TASK gives Ga7P2As2Sb3 [R3m] (remark: doubtful: the gap is so narrow that the bands may be crossed or inverted) a calculated direct gap E$_g$,dir of 0.097 eV.
Experimentally, MoAl5 (phase not stated) has a density of 3.981 g/cm³ (X-ray). DFT-r2SCAN predicts that MoAl$_5$ [R32] has a crystal density of 4.220 g/cm³, a mean nearest-neighbour distance of 2.712 Å, a lattice constant a of 4.898 Å, a lattice constant c of 13.12 Å and an average nearest-neighbor distance at the 12-coordinate Mo site of 2.771 Å.
DFT-PBEsol gives Cs$_3$K$_2$AuBi$_2$ [R$\bar{3}$m] ([0001]–[11$\bar{2}$0] shear strain: +1.8%) a hole conductivity effective mass (directional harmonic mean) of 0.837 mₑ, an E$_{strain}$ of 0.170 meV atom⁻¹ and a τ$_{shear}$ of 0.087 GPa.
r²SCAN+SOC predicts that Y4SeO2 [R-3m] (+0.5% biaxial strain in the (11-20) plane) has a density of states N(E) averaged over approximately E$_F$ ± 0.2 eV of 0.433 states/eV per atom.
LC-ωPBE gives NaLiHgTe$_2$ [I$\bar{4}$m2] a volume of 28.4 Å3/atom.
DFT-HSE06 gives SrTaNO$_2$ [Pmc2$_1$] (+1% uniaxial deformation along [010]) a lattice constant a of 3.958 Å, a unit-cell edge length b of 5.825 Å, a lattice constant c of 5.760 Å, a crystal density of 7.867 g/cm³, a mean nearest-neighbour distance of 2.087 Å and a min. Ta–1NN distance of 1.887 Å.
r²SCAN-L predicts that ZrTi$_3$Si$_2$ [Fmm2] has a density of states N(E) averaged over approximately E$_F$ ± 0.2 eV of 0.529 states/eV per atom.
DFT (LDA) gives W3MoS8 [Imm2] (at 8 GPa) (remark: doubtful) an effective mass of electrons of 0.41 mₑ.
Experimentally, unstrained Mn2CoGe (F-43m) has a saturation moment per atom of 0.7475 μB (polycrystal, 5 K, SQUID). HSE12 gives Mn2CoGe [P4/mmm] (+1.5% biaxial strain in the (001) plane) (remark: doubtful: it relaxed to a cell whose proportions differ from the given one's by over 8%) a net spin moment of 2.62 μB per atom.
When SiO2 (P42/mnm) is measured, the volume is 7.75 Å³/atom (diffraction). rigid-ion Morse (force field) gives stishovite (SiO$_2$) a volume of 8.4 Å3/atom.
SevenNet-l3i5 (machine-learned potential) gives Ni$_4$Ag [I4/m] (remark: without LO-TO splitting) a highest-frequency Γ mode without LO–TO splitting of 245 cm⁻¹.
DFT-HSE06 gives Ge$_7$Si$_2$C [R3m] a density of states N(E) averaged over approximately E$_F$ ± 0.2 eV of 0.045 states/eV per atom.
WC predicts that K$_2$TaNbO$_6$ [Cm] has an effective mass of electrons of 0.54 mₑ.
DFT (LDA) predicts that MgMnSe$_2$ [P$\bar{4}$m2] has a volume of 24.8 Å3/atom.
GW (G0W0 from PBEsol) gives GaAl$_2$PAs$_2$ [Imm2] (biaxial ε$_∥$ = -2%, (100) plane) a calculated direct gap E$_g$,dir of 2.300 eV.
DFT-r2SCAN gives Mg$_3$SnSi$_2$O$_8$ [C2/m] a hole conductivity effective mass (directional harmonic mean) of 2.409 mₑ and a 50th-percentile optical transition energy of 9.085 eV.